Computed values

La2RhGe (space group Amm2, no. 38)
functional: HISS
calculated bandgap energy: 0.00 eV

tin sesquioxide (space group C2/m, no. 12)
functional: GW (G0W0 from HSE06)
calculated bandgap energy: 2.75 eV

O1-nickel dioxide, +1.5% uniaxial deformation along [1-100]
functional: PBEsol+DMFT
calculated bandgap energy: 0.89 eV

Ta2W2MoN5 (space group P3m1), +2.4% uniaxial strain along [0001], other dimensions held
functional: r²SCAN
calculated bandgap energy: 0.00 eV

La2AgAu (space group R3m, no. 160)
functional: LDA
calculated bandgap energy: 0.00 eV

KScTi2O6 (space group Imm2, no. 44), using the KScHf2O6 cell parameters
functional: HSE06
calculated bandgap energy: 3.66 eV

ordered Cd0.2Zn0.8Se (space group R3m, no. 160)
functional: revM11
remark: doubtful: the k-mesh, or the interpolation on it, may be too coarse
calculated bandgap energy: 7.55 eV
expt.: Cd0.2Zn0.8Se (alloy, zincblende, F-43m): band gap 2.37 eV (film, 300 K, spectroscopic ellipsometry)

In3AlP2N2 (space group Pmm2, no. 25)
functional: HSE12s
calculated bandgap energy: 0.41 eV

stibnite Sb2S3 (space group Pnma), +4.5% biaxial strain in the (001) plane, other dimensions held
functional: r2SCAN50
remark: doubtful: the step to a band edge, which was taken from another method's bands, may not hold here
calculated bandgap energy: 3.77 eV
expt.: unstrained Sb2S3 (orthorhombic stibnite, Pnma): band gap 1.7 eV (single crystal, optical absorption)

ordered Sn0.25Si0.25Ge0.5 (space group R3m, no. 160), under biaxial strain of +3% in the (0001) plane, other dimensions fixed
functional: HSE06
calculated bandgap energy: 0.00 eV

Zr4S2Se5Te (space group P3m1, no. 156), using the Sn4S2Se5Te cell parameters
functional: HSE06
calculated bandgap energy: 0.00 eV

NiC2N2SeS (space group Cm, no. 8)
functional: vdW-DF2
calculated bandgap energy: 0.40 eV